First-principles data

## monoclinic ordered HfSi0.5Sn0.5 [No. 11]
PET-MAD-S 1.6 (machine-learned potential) results
remark: without LO-TO splitting
highest Γ-point phonon frequency: 371 cm⁻¹

## CsRbI2 [R-3m]
MACE-MPA-0 (machine-learned potential) results
remark: without LO-TO splitting
highest Γ-point phonon frequency: 71 cm⁻¹

## tetragonal ordered ZnS0.2Se0.8 [No. 119]
Stillinger-Weber (force field) results
remark: without LO-TO splitting
highest Γ-point phonon frequency: 434 cm⁻¹

## In2Ga2AlP5 [R3m]
PBEsol results
remark: without LO-TO splitting
highest Γ-point phonon frequency: 438 cm⁻¹

## trigonal Nb4CNS2 [No. 164]
PBE results
remark: without LO-TO splitting
highest Γ-point phonon frequency: 636 cm⁻¹

## W3MoS6Se2 [Cm]
MACE-MPA-0+D3(BJ) (machine-learned potential) results
remark: without LO-TO splitting
highest Γ-point phonon frequency: 426 cm⁻¹

## trigonal AlGa2As2Sb [No. 156]
PET-MAD-S 1.6 (machine-learned potential) results
remark: without LO-TO splitting
highest Γ-point phonon frequency: 363 cm⁻¹

## trigonal AlB2P2As [No. 156]
SevenNet-l3i5 (machine-learned potential) results
remark: doubtful: it relaxed to a cell whose proportions differ from the given one's by over 8%; without LO-TO splitting
highest Γ-point phonon frequency: 763 cm⁻¹

## RhCoPt2 [C2/m]
MACE-MPA-0 (machine-learned potential) results
remark: without LO-TO splitting
highest Γ-point phonon frequency: 201 cm⁻¹

## trigonal NiPtFe [No. 156]
EAM (force field) results
remark: without LO-TO splitting
highest Γ-point phonon frequency: 275 cm⁻¹

## monoclinic MoW2Si6 [No. 12]
SevenNet-0 (machine-learned potential) results
remark: without LO-TO splitting
highest Γ-point phonon frequency: 341 cm⁻¹

## tetragonal WGeSi [No. 107]
PET-OMat-S (machine-learned potential) results
remark: without LO-TO splitting
highest Γ-point phonon frequency: 349 cm⁻¹

## rhombohedral CdPb3S4 [No. 166]
PBE results
remark: without LO-TO splitting
highest Γ-point phonon frequency: 234 cm⁻¹

## rhombohedral InGaSbBi [No. 160]
PET-OMat-S (machine-learned potential) results
remark: without LO-TO splitting
highest Γ-point phonon frequency: 173 cm⁻¹

## orthorhombic Mo2Nb [No. 69]
PBEsol results
remark: without LO-TO splitting
highest Γ-point phonon frequency: 240 cm⁻¹

## hexagonal Cu5W [No. 182]
PET-OMat-S (machine-learned potential) results
remark: without LO-TO splitting
highest Γ-point phonon frequency: 227 cm⁻¹

## HFeSe2 [Pnnm]
PET-OMat-S (machine-learned potential) results
remark: without LO-TO splitting
highest Γ-point phonon frequency: 970 cm⁻¹

## CrTaO4 [Cmmm]
PET-OMat-S (machine-learned potential) results
remark: without LO-TO splitting
highest Γ-point phonon frequency: 791 cm⁻¹

## orthorhombic SnHfS4 [No. 74]
PET-MAD-S 1.6 (machine-learned potential) results
remark: without LO-TO splitting
highest Γ-point phonon frequency: 334 cm⁻¹

## hexagonal AgPtSr2As2 [No. 187]
PBEsol results
remark: without LO-TO splitting
highest Γ-point phonon frequency: 218 cm⁻¹

## perovskite MgGeO3 [Pnma]
PBEsol results
remark: without LO-TO splitting
highest Γ-point phonon frequency: 728 cm⁻¹
experiment: MgGeO3 (R-3): highest zone-centre phonon 722 cm⁻¹ (powder, Raman and infrared spectroscopy)

## orthorhombic Rb4PCl [No. 31]
PBEsol results
remark: without LO-TO splitting
highest Γ-point phonon frequency: 170 cm⁻¹

## SnGeS2Se2 [C2/m]
PET-MAD-S 1.6+D3(BJ) (machine-learned potential) results
remark: without LO-TO splitting
highest Γ-point phonon frequency: 342 cm⁻¹

## tetragonal InSc2YN4 [No. 139]
PBEsol results
remark: without LO-TO splitting
highest Γ-point phonon frequency: 538 cm⁻¹